Q: What does r2SCAN give for AuCu3-type LaPd3 (-1.2% biaxial strain parallel to (001))?
A: The computed VBM–CBM gap is 0.00 eV.
As measured, unstrained LaPd3 (Pm-3m) has a band gap of 0 eV (a metal, no gap).

Task: estimate the LDA result for wurtzite ZnO.
Answer: computed VBM–CBM gap 0.74 eV
When it is measured, the band gap is 3.37 eV (wurtzite, bulk).

Q: What does PBEsol give for zinc-blende GaSb (F-43m) (+0.75% biaxial strain in the (110) plane)?
A: The computed VBM–CBM gap is 0.00 eV.
Experiment gives unstrained GaSb (cubic, F-43m) a band gap of 0.72 eV (300 K).

Task: estimate the HSE06@PBE result for zinc-blende ZnSe.
Answer: computed VBM–CBM gap 2.36 eV
Experimentally, it has a band gap of 2.8 eV (cubic).

Q: What does HSE06@PBE give for trigonal Mg3Sb2 (No. 164) (-0.5% strain applied along the [11-20] axis)?
A: The computed VBM–CBM gap is 0.53 eV.
Experiment gives unstrained Mg3Sb2 (α, P-3m1) a band gap of 0.82 eV (298 K).

Q: What does PBE+D2 give for tetragonal Ga2AlPSb2 (No. 119)?
A: The computed VBM–CBM gap is 0.50 eV.

Q: What does r2SCAN give for AlB2N2P (I-4m2) (-3.6% uniaxial strain along [100])?
A: The computed VBM–CBM gap is 0.85 eV.

Q: What does HSE06@PBE give for tetragonal MgHgSe2 (No. 115) (keeping the MgCdSe2 lattice)?
A: The computed VBM–CBM gap is 1.51 eV.

Q: What does GW (G₀W₀@PBE) give for B1 LiBr?
A: The computed VBM–CBM gap is 7.38 eV.
As measured, LiBr (Fm-3m) has a band gap of 7.6 eV.

Task: estimate the mBJ result for antifluorite Na2O.
Answer: computed VBM–CBM gap 5.12 eV

Task: estimate the HSE06@PBE result for SnGeO4 (I41md).
Answer: computed VBM–CBM gap 2.84 eV

Task: estimate the WC result for cubic Zn2Pb (No. 225).
Answer: computed VBM–CBM gap 0.00 eV

Task: estimate the AM05 result for rutile SnO2 (P42/mnm).
Answer: computed VBM–CBM gap 1.00 eV
When SnO2 (P42/mnm) is measured, the band gap is 3.6 eV (bulk).

Task: estimate the PBE0 result for tetragonal CdZnTe2 (No. 115).
Answer: computed VBM–CBM gap 2.51 eV

Q: What does PBEsol give for AgAuI2 (I4/mcm) (on the lattice of AgTlI2)?
A: The computed VBM–CBM gap is 0.00 eV.

Q: What does HSE06 give for tetragonal Al2AsSb (No. 115) (-1.2% strain applied along the [001] axis)?
A: The computed VBM–CBM gap is 1.42 eV.